First-principles data

Crystal, Space group, Theory, Remark, Result, experiment
SrLaNi3CuP4, Pmm2, r2SCAN meta-GGA, -, atomic volume 15.7 Å^3/atom, -
RbB3O5, C2, r2SCAN meta-GGA, -, atomic volume 11.8 Å^3/atom, RbB3O5 (P212121): volume 12.39 Å³/atom (diffraction)
PdBr2F, Immm, optB86b-vdW, -, magnetic moment per atom 0.00 Bohr magnetons per atom, -
Nb3Re, P4/mmm, DFT (PBEsol), -, mass per unit volume 11.66 g cm⁻³; DOS at the Fermi level 0.57 per eV per atom, -
K2TiS3, C2/c, r2SCAN+rVV10, -, magnetic moment per atom 0.00 Bohr magnetons per atom, -
SmO(OH), R3m, r2SCAN meta-GGA, -, atomic volume 13.9 Å^3/atom, -
indium(I) tetrafluoroborate, P-43m, HSE06 hybrid DFT, -, theoretical direct gap Eg^dir 5.40 eV, -
CALYO, I4mm, r2SCAN meta-GGA, -, heat of formation -3.50 eV atom⁻¹, -
BaSbClF6, R3m, "an independent-particle absorption spectrum (r2SCAN, shifted to HSE06's gap)", "by direct transitions alone, 0.22 eV above the indirect gap", threshold energy hν for an absorption coefficient of 1 per micron 4.48 eV, -
zirconium monotelluride, P-6m2, PET-OMAD, -, thermal pressure coefficient at room temperature from a machine-learning potential 2.65 MPa/K, -
Ac3Pt5, P-62m, anisotropic Eliashberg theory in PBEsol, -, critical temperature within the anisotropic Migdal–Eliashberg formalism 0.0 K, -
Tl2TeS2, Cmc21, r2SCAN+rVV10, -, total (electronic + ionic) dielectric constant 32.8, -
Rb2PdSe2, Immm, "r2SCAN+rVV10, with polar phonons by Feynman's polaron", -, mp* (large electron polaron) 0.887 m_e, -
hexagonal barium zirconium selenide, -, rev-vdW-DF2, -, atomic volume 27.9 Å^3/atom, -
AgGa2, Fm-3m, r2SCAN meta-GGA, -, magnetic moment per atom 0.00 Bohr magnetons per atom, -
RbGeAs, P6_3mc, r2SCAN meta-GGA, -, magnetic moment per atom 0.00 Bohr magnetons per atom, -